Computed values

tetragonal CaLaLuZn intermetallic in I4/mmm, #139 / PBEsol (remark: without LO-TO splitting) / top optical phonon 182 cm-1
Pb4CdSTe4 in R-3m / CHGNet 0.3.0 (machine-learned potential) (remark: without LO-TO splitting) / top optical phonon 196 cm-1
rhombohedral Pb7S5Se2 in R-3m, #166 / PBEsol (remark: without LO-TO splitting) / top optical phonon 229 cm-1
monoclinic TiNb4 intermetallic in C2/m, #12 / PET-OMat-S (machine-learned potential) (remark: without LO-TO splitting) / top optical phonon 182 cm-1
hexagonal ZrNi2Al intermetallic in P6_3/mmc, #194 / PBEsol (remark: without LO-TO splitting) / top optical phonon 359 cm-1
tetragonal Ti2NbIn intermetallic in P4/mmm, #123 / PET-OMat-S (machine-learned potential) (remark: without LO-TO splitting) / top optical phonon 247 cm-1
rhombohedral cesium potassium hydride (CsKH2) in R3m, #160 / r2SCAN (remark: without LO-TO splitting) / top optical phonon 759 cm-1
delta′-niobium(III) nitride / r2SCAN (remark: without LO-TO splitting) / top optical phonon 664 cm-1
Al6As5Sb in Pmm2 / r2SCAN (remark: without LO-TO splitting) / top optical phonon 385 cm-1
tetragonal Mg2GeSiP4 in I-4, #82 / r2SCAN (remark: without LO-TO splitting) / top optical phonon 470 cm-1
MnPd2Sn in Fm-3m / LDA (remark: without LO-TO splitting) / top optical phonon 182 cm-1
NaRhSe2 in P-3m1 / PBEsol (remark: doubtful; without LO-TO splitting) / top optical phonon 245 cm-1
Ti3SeS in Cmcm / GFN1-xTB (tight binding) (remark: without LO-TO splitting) / top optical phonon 305 cm-1
tetragonal Mn2GaBi3 intermetallic in P-4m2, #115 / r2SCAN (remark: without LO-TO splitting) / top optical phonon 143 cm-1
HgYAuGa in F-43m / HSE06 (remark: without LO-TO splitting) / top optical phonon 162 cm-1
VCrIr3Mn3 in P-6m2 / SevenNet-l3i5 (machine-learned potential) (remark: without LO-TO splitting) / top optical phonon 319 cm-1
hexagonal hafnium diboride / WC (remark: without LO-TO splitting) / top optical phonon 815 cm-1
BaSO4 in Cmcm / PET-MAD-S 1.6 (machine-learned potential) (remark: without LO-TO splitting) / top optical phonon 1106 cm-1; vs experiment: BaSO4 (Pnma): highest zone-centre phonon = 1166 cm⁻¹ (295 K, Raman spectroscopy)
beta-gallium sesquioxide in C2/m, #12, +2% (001) biaxial strain, out-of-plane dimension fixed / PBEsol (remark: without LO-TO splitting) / top optical phonon 707 cm-1; vs experiment: unstrained Ga2O3 (monoclinic beta, C2/m): highest zone-centre phonon = 766.7 cm⁻¹ (single crystal, 300 K, Raman scattering)
trigonal Bi2H2ClI3 in P3m1, #156 / PET-OMat-S+D3(BJ) (machine-learned potential) (remark: without LO-TO splitting) / top optical phonon 745 cm-1
tetragonal AuBS2 in I-42d, #122 / SevenNet-0+D3(BJ) (machine-learned potential) (remark: without LO-TO splitting) / top optical phonon 547 cm-1
orthorhombic gallium indium aluminum nitride (GaIn2AlN4) in Cmmm, #65, at the lattice parameters of ScIn2AlN4 / r2SCAN (remark: without LO-TO splitting) / top optical phonon 637 cm-1
K2Li2SnTe4 in C222 / r2SCAN+D3(BJ)-ATM (remark: without LO-TO splitting) / top optical phonon 342 cm-1
tetragonal AgZnAsO4 in I-4, #82, -0.75% biaxial strain parallel to (001) / r2SCAN (remark: without LO-TO splitting) / top optical phonon 833 cm-1